MnF3 (R-3) by r2SCAN+U → crystallographic density D_x 3.48 g/cm³, energy relative to the most stable decomposition products 17 meV atom⁻¹; vs measured: MnF3 (triclinic, distorted rhombohedral, P-1): density 3.66 g/cm³ (powder, X-ray diffraction)
cubic PtMg(110) slab (#198) by r²SCAN → surface energy 1.37 J m-2
tetragonal Pd5MgP4 (#140) by r2SCAN+rVV10 → magnetization M 0.00 μ_B/atom
triclinic K2P7I11 (#1) by r2SCAN+rVV10 → bulk elastic modulus 8 GPa
cubic BeMnHfSc (#216) by r²SCAN → largest atomic magnetic moment 3.53 Bohr magnetons, saturation magnetisation μ_0M_s 0.41 T, absolute value of the spin polarization at E_F 42 %, min(E_non-FM) − E_FM 148 meV per magnetic atom
orthorhombic Ni4Fe2N (#65) by r²SCAN → shear modulus 65 GPa, Young's modulus (Y) 176 GPa
tetragonal MgSi2Se5 (#119) by r2SCAN+rVV10 → crystallographic density D_x 4.07 g/cm³, energy relative to the most stable decomposition products 149 meV atom⁻¹, cohesive energy of the solid 3.73 eV/atom
hexagonal Ru3W (#187) by r²SCAN → shear modulus 145 GPa, Young's modulus (Y) 379 GPa
V5Ru2Pt3 (Cmmm) by r²SCAN → crystallographic density D_x 12.38 g/cm³, energy relative to the most stable decomposition products 43 meV atom⁻¹, cohesive energy of the solid 5.79 eV/atom, electronic density of states at the Fermi level N(E_F) 0.49 per eV per atom
monoclinic Ba2LuO5 (#14) by HSE → theoretical smallest direct gap 2.57 eV, crystallographic density D_x 6.38 g/cm³
monoclinic NiCu2Cl6 (#12) by r2SCAN+U → crystallographic density D_x 3.48 g/cm³, energy relative to the most stable decomposition products 43 meV atom⁻¹
zinc-blende lithium bromide by r2SCAN+rVV10, for one domain at 0 K → absolute value of the piezoelectric charge constant d_33 along the c axis 0.0 pC/N
monoclinic VRu2O6 (#12) by r2SCAN+U → crystallographic density D_x 6.46 g/cm³, energy relative to the most stable decomposition products 75 meV atom⁻¹, electronic density of states at the Fermi level N(E_F) 0.25 per eV per atom
hexagonal PdLaSb (#186) by r²SCAN → −ΔE_rxn for N2 uptake 0.52 eV per molecule, relative mass taken up as N2 in the first step 1.6 %
tetragonal Ga5CrTi2(001) slab (#123) by r²SCAN → surface energy 1.45 J m-2
monoclinic MnAlO4H(010) slab (#6) by r2SCAN+rVV10 → surface energy 2.42 J m-2
trigonal germanium(IV) nitride (Ge3N4) (#159) by HSE → theoretical smallest direct gap 3.85 eV, theoretical band gap with SOC 3.80 eV
tetragonal zinc telluride (ZnTe) (#136) by HSE → theoretical smallest direct gap 2.41 eV, theoretical band gap with SOC 2.11 eV; vs measured: ZnTe (F-43m): band gap 2.26 eV, band gap 2.3 eV (300 K)
trigonal Sn6Rh2Ge (#164), treated as non-magnetic by r²SCAN → crystallographic density D_x 7.47 g/cm³, cohesive energy of the solid 4.02 eV/atom, electronic density of states at the Fermi level N(E_F) 0.256 per eV per atom
tetragonal strontium diazenide (SrN2) (#139) by r²SCAN → bulk elastic modulus 75 GPa; vs measured: bulk modulus 78 GPa (298 K, synchrotron powder XRD in a diamond-anvil cell)
monoclinic ZrCo2Se3 (#11) by r2SCAN+rVV10 → magnetization M 0.00 μ_B/atom
Cu2GeO4 (I41/a) by r2SCAN+U+rVV10 → bulk elastic modulus 118 GPa
monoclinic MnBa2F7 (#12) by r2SCAN+U → volume 15.8 A^3/atom
GdY3RuI5 (P1), U: 5, valence: 3 by r2SCAN+U, with Gd³⁺ and U = 5 eV → band gap calculated using r²SCAN+U with explicit 4f electrons 0.08 eV
ZrCo3Ge3 (R-3m) by r²SCAN → crystallographic density D_x 8.37 g/cm³, energy relative to the most stable decomposition products 115 meV atom⁻¹, cohesive energy of the solid 4.75 eV/atom, electronic density of states at the Fermi level N(E_F) 0.47 per eV per atom
monoclinic KBC2O6 (#5) by G0W0 from r2SCAN → theoretical difference between the direct and fundamental G0W0 band gaps without excitonic effects 0.51 eV
cubic IrBiO3 (#227) by r2SCAN+rVV10 → heat of formation -1.02 eV/atom
triclinic WCu2O6 (#2) by r²SCAN → volume 13.0 A^3/atom
hexagonal VRbF3 (#194) by r²SCAN → theoretical band-gap energy 2.42 eV
tetragonal Nb15FeO11 (#123) by r²SCAN → magnetization M 0.00 μ_B/atom
monoclinic stannous oxide (SnO) (#14) by r2SCAN+rVV10 → shear modulus 20 GPa, Young's modulus (Y) 46 GPa
triclinic Au5AgSe3 (#2) by r2SCAN+rVV10 → heat of formation -0.01 eV/atom